Calculated properties

r²SCAN run on Co3GeSi2 (P6/mmm, hexagonal) finished: calculated E_gap = 0.00 eV
BEEF-vdW, on RPBE's structures run on TiGeTe4 (Cmc21, orthorhombic), (010) surface finished: H adsorption energy (BEEF-vdW) = 0.94 eV
r²SCAN run on manganese iron silicide MnFeSi (Pnma, orthorhombic) finished: net spin moment = 1.68 μB per atom
r2SCAN+D4 run on chalcostibite copper antimony disulphide finished: cell volume per atom = 20.6 Å³/atom; vs measured: volume 20.69 Å³/atom (diffraction)
r2SCAN+rVV10 run on barium nickel silicide Ba2Ni2Si (R-3m, rhombohedral) finished: cell volume per atom = 26.6 Å³/atom
r2SCAN+rVV10 run on CuIn3P2Te2 (P-4m2, tetragonal), (001) surface finished: ionisation energy = 5.66 eV
r²SCAN run on Sc-Ni-Cu compound ScNiCu (Cmcm, orthorhombic), (010) surface, no spin finished: specific surface energy = 1.78 J m⁻²
r²SCAN run on gadolinium aluminum nitride Gd3AlN (Pm-3m, cubic) finished: maximum local magnetic moment = 7.00 μ_B, spontaneous magnetization = 2.25 T, magnitude of the spin polarisation P at the Fermi energy = 38 %, lowest energy among non-FM spin configurations, referenced to FM = 11.1 meV per magnetic atom
r²SCAN run on Ta-Fe-Pt compound TaFePt2 (I4/mmm, tetragonal) finished: bulk modulus = 251 GPa
r²SCAN run on indium gallium selenide InGa3Se4 (P63mc, hexagonal) finished: formation energy per atom = -0.67 eV per atom
r2SCAN for the defects, against the other code's G0W0 band edges run on Ba3Bi2TeO9 (P-3c1, trigonal) finished: Fermi-level limit for hole doping measured upward from the one-shot GW valence band top = 0.90 eV
r2SCAN+rVV10 run on beryllium chromite (BeCr2O4) (Pnma, orthorhombic), (121) surface finished: semilocal ionisation potential IP = E_vac − E_V = 6.09 eV, semi-local DFT electron affinity (EA) = 3.49 eV
r2SCAN+rVV10 run on LiMg2GaTe4 (I-42m) finished: net spin moment = 0.00 μB per atom
r2SCAN+rVV10 run on WC-type hafnium monosulfide (P-6m2, hexagonal), (0001) surface finished: E_vac − E_F = 5.09 eV
r2SCAN, for its lowest face run on titanium indium boride Ti3InB (Pm-3m, cubic) finished: surface formation energy per unit area = 1.99 J m⁻², electron work function = 4.13 eV
r2SCAN+U run on strontium copper iridium oxide Sr2CuIrO6 (I4/m, tetragonal) finished: bulk modulus = 141 GPa
r²SCAN run on Sc-In-Pb compound Sc5In2Pb2 (Cmce, orthorhombic) finished: net spin moment = 0.00 μB per atom
HSE06, as a correction to r2SCAN+U+rVV10 run on manganese tin oxide MnSn2O6 (Pbcn, orthorhombic), (100) surface (remark: from the mean of two faces 0.4 eV apart) finished: E_vac − E_VBM (HSE06) = 9.44 eV, E_vac − E_C (HSE06) = 6.15 eV
r²SCAN run on B19 MoPt finished: lowest antisite pair formation energy = 1.04 eV
r²SCAN run on Mg-Au-Sn compound Mg3Au2Sn (P4/mmm, tetragonal) finished: formation energy per atom = -0.44 eV per atom
r²SCAN run on Co2InGe (Fm-3m) finished: cell volume per atom = 13.5 Å³/atom
r²SCAN run on potassium molybdenum selenide KMo3Se3 (P63/m, hexagonal) finished: mass per unit volume = 5.71 g/cc, E_hull (compound itself excluded from the hull) = -113 meV per atom, energy of cohesion = 4.46 eV per atom
r²SCAN run on lutetium copper oxide LuCuO3 (Pnma, orthorhombic), (100) surface finished: ionisation energy = 6.22 eV
r²SCAN run on MgTi5Ga3 (P63/mcm) finished: cell volume per atom = 16.2 Å³/atom